Computed values

At the r²SCAN level, NaLiWO4 (Cmcm, No. 63) (remark: without LO-TO splitting) shows a highest phonon wavenumber at q = 0 (without LO–TO splitting) of 962 1/cm.
At the r²SCAN level, NaMg2Se2Cl (Cmc21) (remark: without LO-TO splitting) shows a highest phonon wavenumber at q = 0 (without LO–TO splitting) of 338 1/cm.
At the r2SCAN+rVV10 level, LiPO3 (R-3, No. 148) (remark: without LO-TO splitting) shows a highest phonon wavenumber at q = 0 (without LO–TO splitting) of 1279 1/cm.
According to r2SCAN+rVV10, CsNbB2O6 (Pmn2_1, No. 31) (remark: without LO-TO splitting) has a highest phonon wavenumber at q = 0 (without LO–TO splitting) of 1520 1/cm.
According to r²SCAN, S2I2 (C2) (remark: without LO-TO splitting) has a highest phonon wavenumber at q = 0 (without LO–TO splitting) of 494 1/cm.
At the r²SCAN level, LiNbWO6 (P-42_1m, No. 113) (remark: without LO-TO splitting) shows a highest phonon wavenumber at q = 0 (without LO–TO splitting) of 974 1/cm.
According to r²SCAN, LaBiSb2O8 (C2, No. 5) (remark: without LO-TO splitting) has a highest phonon wavenumber at q = 0 (without LO–TO splitting) of 696 1/cm.
At the r²SCAN level, Na2Sb(AsF6)F6 (P-3, No. 147) (remark: without LO-TO splitting) shows a highest phonon wavenumber at q = 0 (without LO–TO splitting) of 726 1/cm.
According to r²SCAN, GeBr2 (Pnma, No. 62) (remark: without LO-TO splitting) has a highest phonon wavenumber at q = 0 (without LO–TO splitting) of 235 1/cm.
According to r2SCAN+rVV10, AgCu2VTe4 (P-42m, No. 111) (remark: without LO-TO splitting) has a highest phonon wavenumber at q = 0 (without LO–TO splitting) of 285 1/cm.
At the r2SCAN+rVV10 level, Cd2Cl3 (C2/m) (remark: without LO-TO splitting) shows a highest phonon wavenumber at q = 0 (without LO–TO splitting) of 252 1/cm.
As measured, CaO (Fm-3m) has a highest zone-centre phonon of 311 cm⁻¹. At the r²SCAN level, rock salt CaO (Fm-3m, No. 225) (remark: without LO-TO splitting) shows a highest phonon wavenumber at q = 0 (without LO–TO splitting) of 284 1/cm.
According to r2SCAN+D4, Bi2SeS2 (R-3m, No. 166) (remark: without LO-TO splitting) has a highest phonon wavenumber at q = 0 (without LO–TO splitting) of 259 1/cm.
At the r²SCAN level, Cs2CaHfO4 (P21/m) (remark: without LO-TO splitting) shows a highest phonon wavenumber at q = 0 (without LO–TO splitting) of 757 1/cm.
At the r²SCAN level, malayaite (CaSnSiO5) (remark: without LO-TO splitting) shows a highest phonon wavenumber at q = 0 (without LO–TO splitting) of 958 1/cm.
According to r2SCAN+rVV10, KBiF6 (Ia-3) (remark: without LO-TO splitting) has a highest phonon wavenumber at q = 0 (without LO–TO splitting) of 568 1/cm.
According to r2SCAN+rVV10, Tc6Sn2Sb3As9 (C2) (remark: without LO-TO splitting) has a highest phonon wavenumber at q = 0 (without LO–TO splitting) of 308 1/cm.
According to r2SCAN+rVV10, KBe2(BO3)F2 (R-3c, No. 167) (remark: without LO-TO splitting) has a highest phonon wavenumber at q = 0 (without LO–TO splitting) of 1312 1/cm.
According to r²SCAN, Na7Hf6F31 (R-3, No. 148) (remark: without LO-TO splitting) has a highest phonon wavenumber at q = 0 (without LO–TO splitting) of 603 1/cm.
At the r²SCAN level, Tl(CN)2 (I4_1/a, No. 88) (remark: without LO-TO splitting) shows a highest phonon wavenumber at q = 0 (without LO–TO splitting) of 2235 1/cm.
According to r2SCAN+rVV10, LaInTe2 (R-3m, No. 166) (remark: without LO-TO splitting) has a highest phonon wavenumber at q = 0 (without LO–TO splitting) of 143 1/cm.
At the r²SCAN level, MoPoTe (Pnma, No. 62) (remark: without LO-TO splitting) shows a highest phonon wavenumber at q = 0 (without LO–TO splitting) of 278 1/cm.
As measured, CdP2 (P43212) has a highest zone-centre phonon of 465.7 cm⁻¹ (single crystal, infrared reflectance). At the r2SCAN+rVV10 level, CdP2 (Pna2_1, No. 33) (remark: without LO-TO splitting) shows a highest phonon wavenumber at q = 0 (without LO–TO splitting) of 467 1/cm.
At the r2SCAN+rVV10 level, KTaB2O6 (Pna2_1, No. 33) (remark: without LO-TO splitting) shows a highest phonon wavenumber at q = 0 (without LO–TO splitting) of 1528 1/cm.